Calculated properties

* AgC2S2O6F6 (space group P-1): r2SCAN+D3(BJ) DOS within ~0.4 eV of E_F 0.134 states/eV per atom
* tetragonal Cd2SnSiP4 (space group I-4), -2.4% biaxial strain parallel to (110): mBEEF calculated smallest direct gap 1.781 eV
* monoclinic Mg3Pd6Ag2Au intermetallic (space group C2/m), +1.6% biaxial strain parallel to (001): PBEsol (remark: without LO-TO splitting) highest Γ-point phonon frequency 256 1/cm
* Sc4PdHg (space group P4/mmm): SevenNet-l3i5 (machine-learned potential) G_VRH 16.14 GPa, E_VRH 44.69 GPa, second-order elastic constant C11 87.98 GPa, second-order elastic constant C12 49.24 GPa, second-order elastic constant C13 58.28 GPa, second-order elastic constant C33 72.39 GPa
* orthorhombic Sr2CdO3 (strontium cadmium oxide) (space group Imm2), +2.4% biaxial strain parallel to (001): r2SCAN volume per atom 16.3 Å3/atom
* monoclinic VMoSb4 (vanadium molybdenum antimonide) (space group Cm): r2SCAN volume per atom 21.2 Å3/atom
* tetragonal Ba2SrNSb (space group P4/mmm), constrained to the Ba2SrNBi lattice: HSE06 calculated smallest direct gap 0.358 eV
* rhombohedral ordered InTe0.5Se0.5 (space group R3m): PBEsol+D3 G_VRH 15.68 GPa, E_VRH 40.43 GPa, second-order elastic constant C11 61.01 GPa, second-order elastic constant C12 21.76 GPa, second-order elastic constant C13 20.09 GPa, second-order elastic constant C33 45.54 GPa
* In4GeSb2Te (space group I-42m): PET-MAD-S 1.6 (machine-learned potential) κ_l,avg (300 K) 6.093 W/(m·K), phonon thermal conductivity perpendicular to the c-axis at 300 K 6.084 W/(m·K), c-axis lattice thermal conductivity at 300 K 6.111 W/(m·K), direction-averaged lattice contribution to the thermal conductivity at 300 K with every element isotopically pure 6.131 W/(m·K)
* B3As2Sb (space group P3m1), -2.25% biaxial strain in the (10-10) plane, other dimensions held: r2SCAN E(ε) − E(0) 17.20 meV atom⁻¹, average in-plane stress (tensile positive) -8.399 GPa
* orthorhombic CoPtB2 (cobalt platinum boride) (space group Amm2), constrained to the CoNiB2 lattice: PBEsol wavenumber of the lowest-lying optical phonon at the Brillouin zone centre (negative if imaginary) 257.6 1/cm
* tetragonal ordered Sc0.5In0.5N (space group P4/nmm): LDA bulk modulus K 210 GPa
* hexagonal CaRh3SiGe (space group P-6m2): PET-OMAD-S (machine-learned potential) formation energy per atom -0.84 eV/atom
* Au2MnGeSe4 (space group I-42m): r2SCAN volume per atom 25.2 Å3/atom
* IrAgSn4 (space group P4/mmm): MS-B86bl volume per atom 23.2 Å3/atom
* Os2O5 (space group C2/m): r2SCAN formation energy per atom -0.95 eV/atom
* trigonal AlSiO3 (space group P-31m): PBEsol formation energy per atom -2.77 eV/atom
* orthorhombic Sc5GaN6 (scandium gallium nitride) (space group Pmmm): SevenNet-0 (machine-learned potential) (remark: without LO-TO splitting) highest Γ-point phonon frequency 661 1/cm
* tetragonal ordered Sr0.25Ca0.75S (space group P4/mmm): mBEEF formation energy per atom -2.39 eV/atom
* orthorhombic Pb3HgSTe3 (space group Amm2): r2SCAN (remark: without LO-TO splitting) highest Γ-point phonon frequency 198 1/cm
* Sn3As2Se5S (space group P1): PET-OMat-S (machine-learned potential) formation energy per atom -0.25 eV/atom
* monoclinic Hf2TiN2 (hafnium titanium nitride) (space group C2/m): vdW-DF2 volume per atom 13.8 Å3/atom
* orthorhombic HfScCoNi intermetallic (space group Amm2): r2SCAN+rVV10 calculated band gap 0.00 eV
* hexagonal lanthanum fluoride selenide (LaSeF) (space group P6_3mc): SCAN electron effective mass m* 1.46 m₀
* monoclinic Ag2P2O7 (space group C2/m), shear strain of +2.25% between the [001] and [010] directions: PBEsol (remark: without LO-TO splitting) highest Γ-point phonon frequency 1087 1/cm
* rhombohedral HgZn4Se2Te3 (space group R3m), uniaxially strained by +2.4% along [11-20]: Stillinger-Weber (force field) E(ε) − E(0) 2.876 meV atom⁻¹, uniaxial tensile stress (negative in compression) 1.417 GPa
* rhombohedral RbBa2O6At (space group R-3): r2SCAN mass density 6.008 g/cc, mean NN distance 2.203 Å, length of lattice vector a 6.531 Å, c-axis length 14.95 Å, average of the 6 shortest interatomic distances from the Ba site 2.798 Å
* BaMgAsF (space group P4/nmm): r2SCAN formation energy per atom -2.32 eV/atom
* orthorhombic indium niobate (InNbO4) (space group Pnc2), +2.4% biaxial strain parallel to (001), zero out-of-plane strain: HSE06+BSE E_B of the lowest-lying direct exciton 0.479 eV, n at 589 nm including e–h interaction 2.349
* tetragonal Ta3W2Mo intermetallic (space group P4/mmm): MS-B86bl DOS within ~0.2 eV of E_F 0.725 states/eV per atom
* tetragonal Bi2OS2 (space group P4/nmm), +3% biaxial strain parallel to (001), zero out-of-plane strain: HSE06+D3 calculated band gap 1.34 eV [expt.: unstrained Bi2OS2 (tetragonal layered, CeOBiS2 type, P4/nmm): band gap 0.99 eV (powder, diffuse reflectance)]
* cooperite (platinum(II) sulfide), shear strain of +0.75% between the [110] and [001] directions: r2SCAN wavenumber of the lowest-lying optical phonon at the Brillouin zone centre (negative if imaginary) 108.0 1/cm